compound & space group & system & measured & method & remark & volume [Å³ per atom] \\
\hline
monoclinic TcO2 & - & - & - & optB86b-vdW & - & 11 \\
In3GaP4 & Cm & -0.5% uniaxial strain along [001] & - & GGA-PBEsol & - & 24 \\
NiFe2 & Fm-3m, #225 & - & - & PET-OMat-S (machine-learned potential) & - & 14 \\
BaSr2Ru3O9 & P4/mmm & - & - & MACE-MPA-0 (machine-learned potential) & - & 13 \\
ZrN & F-43m, #216 & - & ZrN (Fm-3m): volume = 11.99 Å³/atom (diffraction) & SevenNet-0 (machine-learned potential) & - & 16 \\
AgNbO3 & Fd-3m & - & AgNbO3 (Pbcm): volume = 12.15 Å³/atom (292 K, diffraction) & GGA-PBE & - & 15 \\
In2AsN & P-4m2, #115 & -3% equibiaxial strain in (001) & - & r2SCAN+rVV10 & - & 21 \\
MoFe2Al & Fm-3m, #225 & - & - & revPBE & not the ground state & 13 \\